Simulation summary

Calculations on a 2D sheet of Sn₂ZrHfSe₈ with GGA-PBE yield a work function Φ of 5.8 eV.

Calculations on the (001) face of δ-HfN (6.8 Å film) with GGA-PBEsol yield a work function Φ of 2.3 eV. As measured, HfN (Fm-3m) has a work function of 3.7 eV.

Calculations on the (010) face of CrSb₂ (Pnnm, #58) (6.9 Å film) with GGA-PBE (remark: not the ground state) yield a work function Φ of 4.7 eV.

Calculations on the (110) face of CSi₂ (Imma, #74) (11.3 Å film) with r²SCAN yield a work function Φ of 4.8 eV.

With GGA-PBEsol, we obtain for a slab model of the (111) surface of Fe (about 7 Å thick, with Ru for the outermost Fe) a work function Φ of 4.3 eV.

Calculations on the (010) face of InSe (Pnnm, #58) (5.6 Å film) with SCAN yield a work function Φ of 4.9 eV. Experiment gives InSe (R3m) a work function of 4.5 eV ((001) face, XPS secondary-electron cutoff).

With GGA-PBEsol, we obtain for the (001) face of FeKCl₃ (Pnma, #62) (21.3 Å film) a work function Φ of 4.1 eV.

With revPBE+D3(BJ), we obtain for neutral V_Cd in a sheet of CdF₂ (36-atom cell) a work function Φ of 8.7 eV.